First-principles data

formula & symmetry & system & measured & method & remark & result \\
\hline
ZrAl$_{31}$Bi$_{16}$Sb$_{16}$ & C2, No. 5 & - & - & r2SCAN+rVV10 & the magnetic order is undecided & magnetization M 0.02 μB/atom \\
Cd$_5$Te$_4$S & R3m, No. 160 & - & - & r2SCAN+rVV10 & - & volumetric mass density 5.63 g/cm3; signed distance to the hull of all other phases (positive above) 31 meV/atom; energy of cohesion 2.51 eV atom⁻¹ \\
PtCd$_2$In & P6$_3$/mmc, No. 194 & (20$\bar{2}$1) surface & - & RPBE & - & surface formation energy 0.60 J m-2 \\
Mn2Ge & P63/mmc & - & - & r2SCAN meta-GGA & - & computed E$_g$ 0.00 eV \\
Mg3Se2S & Cc & V on Mg's site & - & r2SCAN+rVV10, against HSE06's band edges & - & donor energy level below the bottom of the conduction band 1.67 eV; deepest defect transition level, from the nearer of the VBM and CBM 1.67 eV \\
Mg$_5$CdS$_6$ & C2/m, No. 12 & - & - & HSE06 hybrid DFT & - & computed E$_g$ 3.06 eV \\
Rb8Na16Sb7AsSe32 & I-42m & - & - & HSEsol & - & computed electronic band gap E$_g$ with SOC included 2.45 eV; volumetric mass density 3.74 g/cm3; signed distance to the hull of all other phases (positive above) 2 meV/atom \\
Ta$_3$C$_2$ & R$\bar{3}$m, No. 166 & - & - & r2SCAN meta-GGA & - & volumetric mass density 14.81 g/cm3; energy of cohesion 8.53 eV atom⁻¹; electronic density of states at the Fermi level N(E$_F$) 0.245 per eV per atom \\
Hf$_2$CuN & P6$_3$/mmc, No. 194 & (10$\bar{1}$0) surface & - & r2SCAN meta-GGA & - & surface formation energy 1.72 J m-2 \\
In$_2$Ga$_4$O$_9$ & P$\bar{3}$c1, No. 165 & (0001) surface & - & r2SCAN+rVV10 & from the mean of two faces 1.2 eV apart & electron affinity χ from a semilocal functional 3.89 eV; semi-local DFT ionization potential (IP) 6.61 eV \\
ScNbO$_4$ & Cmc2$_1$, No. 36 & - & ScNbO4 (P2/c): optical gap 4.8 eV (from a fit with excitons, not a Tauc plot, at room temperature, by diffuse reflectance, on a powder) & HSE06 hybrid DFT & - & computed E$_g$ (direct) 4.56 eV; computed electronic band gap E$_g$ with SOC included 4.56 eV \\
Mg16OTe8S7 & I-4 & (114) surface & - & r2SCAN meta-GGA & - & surface formation energy 0.48 J m-2 \\
Ag$_3$V$_4$O$_{12}$ & P2/c, No. 13 & - & - & r2SCAN+U & - & volumetric mass density 4.34 g/cm3; signed distance to the hull of all other phases (positive above) 26 meV/atom \\
CsSrP & P4/nmm & gap: HSE06, wavelength: 589, thickness: 500 & - & r2SCAN with independent particles and HSE06's gap, at long wavelengths & - & static refractive index in the independent-particle approximation 2.35; zero-frequency birefringence at the independent-particle level 0.018 \\
laitakarite (Bi$_4$Se$_3$) & R$\bar{3}$m, No. 166 & (0001) surface & - & optB86b-vdW & - & surface formation energy 0.24 J m-2 \\
Cu8Ge & I4/mmm & - & - & r2SCAN meta-GGA & - & shear modulus 48 GPa; modulus of elasticity 130 GPa \\